DFT results

HSE06 run on ordered RbMg₀.₅Zn₀.₅AuTe₂ (C222) finished: volumetric mass density = 5.576 g/cc, mean distance to the closest neighbouring atom = 2.890 Å, a-axis length = 6.707 Å, lattice parameter b = 14.94 Å, c lattice constant = 6.926 Å, mean Mg–neighbor distance (4 nearest neighbors) = 2.813 Å
vdW-DF2 run on L12 SnPt₃, (311) face, 7.2 Å film finished: DOS near E_F (about ±0.2 eV) = 0.721 states/eV per atom
LDA run on AlCu₇ (Fm-3m), point defect Ga(Al), 1 in 4 finished: DOS near E_F (about ±0.4 eV) = 0.286 states/eV per atom
BLYP run on double perovskite CaBa₂TeO₆, (110) face, 11.8 Å film (remark: doubtful: it includes the strain energy of another functional's geometry) finished: γ_surf = 1.0 J/m^2
r2SCAN run on Mo₃RbSe₃ (P6₃/m), (0001) face, 6.7 Å film finished: work function φ = 4.2 eV
LDA run on Ca3Mg2Zn2, (100) film, about 11 Å thick (on the ordered crystal's own axes), with In for the outermost Mg finished: DOS near E_F (about ±0.2 eV) = 0.873 states/eV per atom
HSE06 run on LaGe (lanthanum monogermanide) (P2₁/m) finished: calculated bandgap energy = 0.0 eV [lab value: LaGe (Pnma): band gap 0 eV (a metal, no gap)]
r2SCAN run on CrB-type PtNd finished: ΔE_f = -1.3 eV per atom [lab value: PtNd (phase not stated): formation enthalpy -208.8 kJ/mol (298 K, high temperature calorimetry)]
HSE06 run on BaTiO3 (Amm2), S substituting for O (next to 2 Ti), 1 in 24 finished: calculated largest spacing between adjacent energy levels near the Fermi level = 3.476 eV, calculated HOMO-LUMO energy gap ΔE_HL = 3.476 eV [lab value: undoped BaTiO3 (tetragonal perovskite): band gap 3.2 eV (approximate value)]
PBEsol run on TiHfFeLiO₆ (R3) finished: K_0 = 142 GPa
r2SCAN run on RuSc₇N₈ (Fmmm), close pair finished: minimum Ru–Ru separation = 3.088 Å
SOGGA run on Zn₅Ag₇Sr (C2), neutral point defect Agᵢ, 26-atom cell finished: DOS near E_F (about ±0.4 eV) = 0.318 states/eV per atom
PBEsol run on Na3BrI2 (I4/mmm) finished: V/N = 31 Å³/atom
r2SCAN+SOC run on Sc2Pd3Al (P-3m1), neutral Sc-on-Pd antisite (next to 3 Al, 6 Pd and 5 Sc), 48-atom cell finished: DOS near E_F (about ±0.4 eV) = 0.565 states/eV per atom
r2SCAN+SOC run on GaIn₂BSb₄ (Pmm2), neutral point defect V(Ga), 32-atom cell finished: DOS near E_F (about ±0.4 eV) = 0.313 states/eV per atom
LDA run on SnK₂Br₄ (C2/m), (001) face, 15.7 Å film finished: calculated bandgap energy = 2.4 eV